Computed values

Q: What does HSE give for Li2MgSiS4 (space group I-4, no. 82) (-1% biaxial strain in the (001) plane)?
A: The electron band mass is 0.48 mₑ.

Q: What does r²SCAN+SOC give for YSi2 (space group Fm-3m)?
A: The volume per atom is 24.0 Å³ per atom.
Experimentally, YSi2 (P6/mmm) has a volume of 17.71 Å³/atom (diffraction).

Task: estimate the MACE-MPA-0 (machine-learned potential) result for In3Ga5P5As3 (space group Pmm2, no. 25) (remark: without LO-TO splitting).
Answer: highest-frequency Γ mode without LO–TO splitting 343 cm-1

Q: What does optB88-vdW give for W2Zr2Se3Te5 (space group P3m1, no. 156) (remark: doubtful: it includes the strain energy of another functional's geometry)?
A: The E_f is -0.53 eV per atom.

Task: estimate the TM result for Sn3Ta2SSe9 (space group P3m1).
Answer: mean density of states in a window of roughly ±0.4 eV centred on E_F 0.283 states/eV per atom

Q: What does rVV10 give for Ge6H14O5 (space group C2, no. 5) (at 3 GPa)?
A: The electron band mass is 0.78 mₑ.

Q: What does PET-OMat-S (machine-learned potential) give for Fe3Se4 (space group P63/m)?
A: The volume per atom is 18.5 Å³ per atom.
In the lab, Fe3Se4 (C2/m) shows a volume of 17.70 Å³/atom (diffraction).

Q: What does MS0 give for CeOI2 (space group R3m) (remark: doubtful)?
A: The electron band mass is 7.46 mₑ.

Q: What does HSE06+D3 give for C12Cl8N4S2 (space group C2/m, no. 12) (at 1 GPa)?
A: The a-axis length is 9.860 Å, the b-axis length is 6.610 Å, the c-axis lattice parameter is 13.03 Å, the D_calc is 2.144 g/cc, the mean distance to the closest neighbouring atom is 1.483 Å and the minimum first-shell distance around N is 1.296 Å.

Q: What does r²SCAN give for NbV2Si (space group Ama2) (-0.5% biaxial strain in the (100) plane)?
A: The mean density of states in a window of roughly ±0.2 eV centred on E_F is 1.142 states/eV per atom, the energy relative to the unstrained structure is 0.530 meV/atom and the mean in-plane normal stress in the tension-positive convention is -1.903 GPa.

Task: estimate the rVV10 result for C18H14O2S2 (space group P-1) (at 4 GPa).
Answer: calculated energy gap 0.52 eV

Q: What does HSE give for MnPtCu2 (space group P4/mmm) (at 7.5 GPa)?
A: The calculated energy gap is 0.00 eV.

Q: What does TM give for C10H18 (space group P21/c, no. 14) (at 1 GPa)?
A: The directionally averaged hole effective mass (harmonic mean) is 2.448 mₑ.

Q: What does r²SCAN give for Sc2Se2Te (space group Immm, no. 71)?
A: The calculated energy gap is 1.01 eV.

Q: What does rVV10 give for VSn2S6 (space group R-3, no. 148)?
A: The volume per atom is 21.8 Å³ per atom.

Q: What does r²SCAN give for Hf4AuIn3 (space group I4/mmm)?
A: The calculated energy gap is 0.00 eV.

Task: estimate the r²SCAN+D3(BJ) result for C8H26Al2N4 (space group P-1) (-1% biaxial strain in the (001) plane).
Answer: directionally averaged hole effective mass (harmonic mean) 2.878 mₑ, energy relative to the unstrained structure 0.073 meV/atom and mean in-plane normal stress in the tension-positive convention -0.250 GPa

Q: What does rSCAN give for LT-TiPtGe (+1.5% uniaxial strain along [110]) (remark: doubtful)?
A: The electron band mass is 0.56 mₑ.

Q: What does r²SCAN give for H6InGaN2F6 (space group Cm, no. 8)?
A: The minimum first-shell distance around H is 1.021 Å and the largest H–ligand distance in the first coordination shell is 1.027 Å.

Q: What does r²SCAN give for antiperovskite Sc3TlC?
A: The volume per atom is 18.8 Å³ per atom.

Q: What does optB88-vdW give for SnCd4S3Se2 (space group R3m, no. 160)?
A: The calculated energy gap is 0.71 eV.

Task: estimate the SevenNet-l3i5 (machine-learned potential) result for Be2Si2SbAs3 (space group C2, no. 5).
Answer: volume per atom 20.6 Å³ per atom

Task: estimate the r²SCAN+rVV10 result for V2OH2F2 (space group C2/c) (+2.4% shear strain between [010] and [001]) (remark: doubtful).
Answer: directionally averaged hole effective mass (harmonic mean) 4.017 mₑ

Q: What does MACE-MPA-0 (machine-learned potential) give for URuIn5 (space group P4/mmm, no. 123) (remark: not the ground state)?
A: The modulus of rigidity (Hill average) is 46.20 GPa, the Hill-averaged Young's modulus is 117.2 GPa, the elastic constant C11 is 143.2 GPa, the elastic constant C12 is 35.53 GPa, the elastic constant C13 is 68.59 GPa and the elastic constant C33 is 131.1 GPa.

Task: estimate the DD-r²SCANH result for InAl5As4P2 (space group P3m1, no. 156).
Answer: strong-absorption onset (α = 10 μm⁻¹) 3.607 eV, reflectance R at λ = 589 nm 25.22 %, refractive index at 589 nm 3.017, optical constant k at λ = 589 nm 0.000, refractive index at 193 nm 1.988 and optical constant k at λ = 193 nm 3.006

Task: estimate the HSE result for Li8SnPbO8 (space group Amm2, no. 38).
Answer: volume per atom 10.7 Å³ per atom

Q: What does HSE06+D3(BJ) give for NbW3S3Se5 (space group P3m1, no. 156) (+1% biaxial strain in the (0001) plane)?
A: The mean density of states in a window of roughly ±0.4 eV centred on E_F is 0.201 states/eV per atom.

Q: What does PBEsol+DMFT give for TiCo6Ge6 (space group P6/mmm)?
A: The maximum PM-phase persistent d-shell moment is 0.380 μB, the largest instantaneous d-shell moment m_inst is 1.643 μB and the mass enhancement m*/m is 1.353.

Q: What does GW (G0W0 from r²SCAN) give for Ga4Al3N3As4 (space group Imm2, no. 44)?
A: The calculated min. direct gap is 0.781 eV.

Q: What does r²SCAN give for TiAu3 (space group Pmmn, no. 59)?
A: The mean density of states in a window of roughly ±0.2 eV centred on E_F is 0.636 states/eV per atom.

Task: estimate the vdW-DF-cx result for CdO (space group Pm-3m, no. 221) (at 6 GPa).
Answer: volume per atom 11.6 Å³ per atom
In experiments on CdO (Fm-3m) at ambient pressure, the volume is 12.94 Å³/atom (diffraction).

Task: estimate the HSE06+D3 result for B2Br3I3 (space group Pm, no. 6) (at 6 GPa).
Answer: calculated energy gap 3.08 eV